DFT results

[rev-vdW-DF2] Sn2Pb2SSe3 (space group Pm), at 2 GPa: directionally averaged hole effective mass (harmonic mean) = 0.200 m₀
[HSE06@PBE] magnesium germanium nitride (MgGeN₂) (space group P3m1), under 4 GPa: calculated E_gap = 1.63 eV; vs observed: MgGeN2 (Pna21): band gap 4.28 eV (film, optical transmittance)
[DFT-PBE] B2 TiPd (space group Pm-3m): average DOS within approximately ±0.2 eV of the Fermi level = 1.558 states/eV per atom, mean Fermi speed = 3.549 10⁵ m/s
[DFT-PBE] NbP₂Ta (space group P-6m2), under 4 GPa (remark: without LO-TO splitting): ω_max(Γ) = 405 cm-1